Simulation summary

HSE06 hybrid DFT gives Au₂BaP₄ (space group Fddd) a calculated smallest direct gap of 1.09 eV. HSE06 hybrid DFT gives Cd3Al2Ge3O12 (space group Ia-3d) a calculated smallest direct gap of 4.25 eV and a calculated band gap with SOC of 4.17 eV. HSE06 hybrid DFT gives GaCdAgTe₃ (space group Cm) a calculated smallest direct gap of 0.75 eV and a calculated band gap with SOC of 0.60 eV. HSE06 hybrid DFT gives CaTi2SnO6 (space group Pmn21) a calculated smallest direct gap of 2.17 eV, a calculated band gap with SOC of 2.17 eV, a theoretical density of 4.89 g/cm^3 and an energy relative to competing phases of 111 meV/atom. HSE06 hybrid DFT gives phenacite-type MoLi₂O₄ a calculated smallest direct gap of 6.00 eV. HSE06 hybrid DFT gives Zn2Sn2AsP3 (space group C2) a calculated smallest direct gap of 1.40 eV, a calculated band gap with SOC of 1.36 eV, a theoretical density of 4.75 g/cm^3 and an energy relative to competing phases of 3 meV/atom. HSE06 hybrid DFT gives AgGa3As2Se2 (space group P-4m2) a calculated smallest direct gap of 0.94 eV. HSE06 hybrid DFT gives Hf₂Ca₃O₇ (space group Cmc2₁) a calculated smallest direct gap of 6.26 eV and a calculated band gap with SOC of 6.14 eV. HSE06 hybrid DFT predicts that ilmenite BiNaO₃ (space group R3̄) has a calculated smallest direct gap of 2.74 eV. HSE06 hybrid DFT predicts that Rh₃Si₅ (space group P2₁/c) has a calculated smallest direct gap of 1.04 eV and a calculated band gap with SOC of 0.92 eV. HSE06 hybrid DFT gives BaAg2SnS4 (space group I222) a calculated smallest direct gap of 1.87 eV and a calculated band gap with SOC of 1.32 eV. Experiment gives it a band gap of 1.88 eV (orthorhombic, single crystal). HSE06 hybrid DFT gives AlLa₄LiO₈ (space group Cmmm) a calculated smallest direct gap of 3.94 eV, a theoretical density of 6.63 g/cm^3 and an energy relative to competing phases of 32 meV/atom. HSE06 hybrid DFT predicts that ZnMgSeS (space group P3m1) has a calculated smallest direct gap of 3.05 eV, a calculated band gap with SOC of 2.92 eV, a theoretical density of 3.62 g/cm^3 and an energy relative to competing phases of 19 meV/atom. HSE06 hybrid DFT predicts that Suzuki-type MgLi₆Br₈ (space group Fm3̄m) has a calculated smallest direct gap of 5.97 eV, a theoretical density of 3.51 g/cm^3 and an energy relative to competing phases of 21 meV/atom. HSE06 hybrid DFT predicts that Li2MnCrO4 (space group C2/c) has a calculated smallest direct gap of 3.29 eV. HSE06 hybrid DFT gives Zn₂MgSe₃ (space group Cc) a calculated smallest direct gap of 2.84 eV. HSE06 hybrid DFT gives TaLaCa₂O₆ (space group Pc) a calculated smallest direct gap of 5.96 eV, a calculated band gap with SOC of 5.76 eV, a theoretical density of 6.04 g/cm^3 and an energy relative to competing phases of -10 meV/atom. HSE06 hybrid DFT gives Nb₃Ba₅O₁₃ (space group P6₃/m) a calculated smallest direct gap of 3.49 eV. HSE06 hybrid DFT predicts that Al₂Ga₂GeO₈ (space group C2/m) has a calculated smallest direct gap of 5.03 eV. HSE06 hybrid DFT gives AlLa₃Te₆ (space group Cmc2₁) a calculated smallest direct gap of 1.87 eV. HSE06 hybrid DFT gives ZnCu₂SiSe₂S₂ (space group P1) a calculated smallest direct gap of 2.40 eV. HSE06 hybrid DFT gives Ba2ZnTeO6 (space group Fm-3m) a calculated smallest direct gap of 2.67 eV. HSE06 hybrid DFT predicts that Cd2MnTe3 (space group P3m1) has a calculated smallest direct gap of 1.94 eV. HSE06 hybrid DFT gives calciotantite (Ta₄CaO₁₁) a calculated smallest direct gap of 5.25 eV and a calculated band gap with SOC of 4.96 eV. In experiments on it, the band gap is 4.4 eV (powder) and the band gap is 4.5 eV (optical transmission).